## Pd2Ga3 (space group P-3m1)
HSE06 results
E_f: -0.68 eV/atom

## Ca2Co3Au (space group R-3m)
PBEsol+DMFT results
highest long-lived on-site d-electron moment in the paramagnetic (PM) phase: 0.952 μB
maximum short-time (τ = 0) d-shell moment: 1.594 μB
quasiparticle mass enhancement: 3.376

## ZrSHCl (space group R3m)
LDA results
second-order elastic constant C13: 11.97 GPa
second-order elastic constant C33: 52.60 GPa
second-order elastic constant C44: 12.19 GPa
Poisson's ratio from the Hill-averaged bulk and shear moduli: 0.249

## PbHfO3 (lead hafnium oxide) (space group R3m)
r2SCAN results
volume: 14.4 Å³/atom
measured: PbHfO3 (Pbam): volume = 13.97 Å³/atom (diffraction)

## Pb2TeSe6 (space group C2/m)
r2SCAN results
remark: doubtful: it includes the strain energy of another functional's geometry
E_f: -0.16 eV/atom

## tetragonal zinc diphosphide, under biaxial strain of +2% in the (001) plane
HISS results
calculated E_g^dir: 2.386 eV
measured: unstrained ZnP2 (P41212): smallest direct gap = 2.46 eV (optical spectra)

## Ti3Se (space group R-3c)
HSE06 results
remark: without LO-TO splitting
top zone-centre optical mode: 361 cm^-1

## BaLaAgO4 (space group I4mm)
WC results
E_f: -2.21 eV/atom

## Ta2NbSb (space group Ama2)
SevenNet-0 (machine-learned potential) results
remark: without LO-TO splitting
top zone-centre optical mode: 186 cm^-1

## MnGa2S3O (space group P1)
r2SCAN results
volume: 19.7 Å³/atom

## α-NaFeO2-type SrHfN2 (space group R-3m), +2% biaxial strain in the (0001) plane
HSEsol results
calculated electronic band gap: 1.20 eV

## ScGa4AlN6 (space group P3m1)
PBEsol results
electron band mass: 0.23 m_0